DFT results

RbAuCO3 (Pmma) by HSE06+D3 -> cell volume per atom 16.1 Å³/atom
LaCeOs4 (R-3m) by r2SCAN meta-GGA -> shear modulus of elasticity 15 GPa, elastic modulus 44 GPa
LaSbTe (I4/mmm) by DFT (PBE) -> formation energy -1.26 eV atom⁻¹
TiBr4 (titanium tetrabromide) (P2/c), spin-unpolarized by DFT (PBE) -> cell volume per atom 38.2 Å³/atom [experimental value: TiBr4 (Pa-3): volume 35.67 Å³/atom (diffraction)]
YCuAsH (P3m1) by DFT (PBE) -> cell volume per atom 14.9 Å³/atom
K2Sr2W3O12 (P1) by r2SCAN meta-GGA -> computed direct gap Eg^dir 4.67 eV
α-Ta5Si3 (I4/mcm) by r2SCAN meta-GGA -> calculated density 13.01 g cm⁻³, energy relative to competing phases 53 meV per atom, crystal binding energy relative to isolated atoms 7.34 eV atom⁻¹, DOS at EF 0.42 per eV per atom [experimental value: density 13.06 g/cm³ (given as specific gravity)]
Rb4CO2(C2O4)2 (P2/m) by HSE06 hybrid DFT -> computed Eg 4.66 eV